Simulation summary

Calculations on a (010) thin film of TlCdSb (about 10 Å thick) with PBEsol yield a lattice parameter along the a axis of 8.078 Å, a lattice parameter b of 8.391 Å, a mean distance to the closest neighbouring atom of 2.944 Å and a thickness excluding van der Waals radii of 7.698 Å.

Calculations on the (100) surface of Sc5GaTe4 (I4/m) (9.1 Å film) with MACE-MPA-0 (machine-learned potential) yield a surface energy of 0.7 J m-2.

Experiment gives undoped RbScSe2O6 (P63mc) an optical gap of 4.9 eV (298 K, UV-vis diffuse reflectance). With HSE06, we obtain for F at the O position (FO) (4-fold site) in hexagonal RbScSe2O6 (P6_3mc) (1 in 24) a computed widest band gap in the vicinity of the Fermi level of 2.052 eV, a computed ε(lowest unoccupied) − ε(highest occupied) of 2.052 eV and a net magnetic moment of the simulation cell (spin only) of 1 μ_B.

Calculations on the (10-11) face of trigonal Ru4Rh (P-3m1) (9.3 Å film) with HSE06 yield a computed band gap of 0.0 eV.

Calculations on Re at the Ta position (ReTa) in 6H-Ba4Ta2O9 (P6_3/m) (1 in 4) with HSE06 yield a computed widest band gap in the vicinity of the Fermi level of 2.351 eV, a computed ε(lowest unoccupied) − ε(highest occupied) of 1.344 eV, a net magnetic moment of the simulation cell (spin only) of 2 μ_B and a highest spin moment of any atom of 1.534 μ_B.

With HSE06, we obtain for cubic MgScRhZn (F-43m) a density of states within about 0.2 eV of the Fermi energy of 0.462 states/eV per atom and a ⟨vF⟩ of 7.383 10⁵ m/s.

Calculations on rhombohedral Ta2VC2 (R-3m) with r²SCAN yield a density of states within about 0.2 eV of the Fermi energy of 0.371 states/eV per atom.

With PET-OMat-S (machine-learned potential), we obtain for Sr substituting for Ba (next to 3 O) in Ba6IrO2 (C2/m) (1 in 18) a substitutional energy of -0.1 eV.

With r2SCAN+D3(BJ), we obtain for Sb at the Te position (SbTe) in hexagonal ordered GaTe0.5Se0.5 (P-6m2) (1 in 8) a lattice parameter along the a axis of 3.924 Å, a lattice parameter c of 16.27 Å, an average nearest-neighbor distance at the 3-coordinate dopant site of 2.601 Å and a volume change per atom of -1.198 %.

With HSE06, we obtain for the (10-10) surface of Mg6IrPd2 (P-3m1) (7.9 Å film) (remark: doubtful) a density of states within about 0.2 eV of the Fermi energy of 0.333 states/eV per atom.

Calculations on the (100) face of tetragonal Ru2CuAl3 (P4/nmm) (8.5 Å film) with r²SCAN yield a mean distance to the closest neighbouring atom of 2.514 Å, a height difference between the highest and lowest nuclei in the film of 6.429 Å and a separation of the closest pair of atoms of 2.436 Å.

Calculations on Sb substituting for S (site 5 of 8) in Sn2WMoS8 (P3m1) (1 in 32) with r2SCAN+D3(BJ) yield a lattice parameter along the a axis of 3.386 Å, an average nearest-neighbor distance at the 3-coordinate dopant site of 2.766 Å and a volume change per atom of 0.490 %.